PBEsol predicts that ordered SrHf0.5Ti0.5O3 (space group P4/mmm) (under 20 GPa pressure) (remark: doubtful) has a harmonic mean of the directional hole effective masses of 1.146 mₑ.

r2SCAN+D3(BJ) predicts that H2SeO4 (space group P2_12_12_1) (uniaxial [010] strain of +1%) has a CBM effective mass of 0.62 mₑ.

r2SCAN predicts that ordered SrZr0.5Ti0.5O3 (space group Pmm2) has a volumetric mass density of 5.125 g/cm³, an average nearest-neighbor distance of 2.095 Å, a cell parameter a of 4.042 Å, a lattice parameter b of 8.000 Å, a c of 4.111 Å and a mean distance d_avg of the 6 nearest atoms from the Zr site of 2.061 Å.

SevenNet-l3i5 (machine-learned potential) gives ordered GaP0.8As0.2 (space group R3m) (uniaxial [1-100] strain of -0.8%) a mean atomic volume of 21 Å³ per atom.

BLYP gives MgO (space group P42/mnm) a mean atomic volume of 13 Å³ per atom. In experiments on MgO (Fm-3m), the volume is 9.35 Å³/atom (300 K, diffraction).

PBEsol gives InGaO3 (space group R-3) (uniaxial [1-100] strain of +0.5%) an average strain perpendicular to the loading direction of -0.179 %.

HSE06@PBE predicts that ordered Sn0.5Ge0.5S (space group P4/nmm) has a computed Eg^dir of 0.644 eV.

AM05 gives ordered HfSn0.5Si0.5O4 (space group I-4m2) an average high-frequency dielectric constant of 4.258, a n_avg (long-wavelength limit, mean over directions) of 2.063 and a birefringence (ne − no) of 0.114.

MACE-MPA-0 (machine-learned potential) gives NbCo6Ge3Si3 (space group P6mm) a compression modulus of 188 GPa.

PBE predicts that MoReS4 (space group P-6m2) has a density of states within about 0.2 eV of the Fermi energy of 0.562 states/eV per atom.

r2SCAN+rVV10 gives ordered Mg0.5Zn0.5SiN2 (space group Pc) (under 10 GPa pressure) a CBM effective mass of 0.37 mₑ.

PBE predicts that K4ZnBiAs (space group R3m) has a mean atomic volume of 42 Å³ per atom.

PBE gives B1 ZrN a compression modulus of 250 GPa. Measurements on it find a bulk modulus of 248 GPa.

PBE gives ordered Mg0.5Zn0.5O (space group P3m1) (+1.6% biaxial strain parallel to (0001), zero out-of-plane strain) an average nearest-neighbor distance of 2.018 Å, a distance from zinc to the closest atom in its first coordination shell of 2.025 Å and a first-shell Zn bond distance (max.) of 2.039 Å.

LDA gives Fe2NiCu (space group Cm) a mean distance d_avg of the 12 nearest atoms from the Fe site of 2.461 Å.

r2SCAN gives GaAl4P4As (space group R3m) (at 4 GPa) a harmonic mean of the directional hole effective masses of 0.355 mₑ.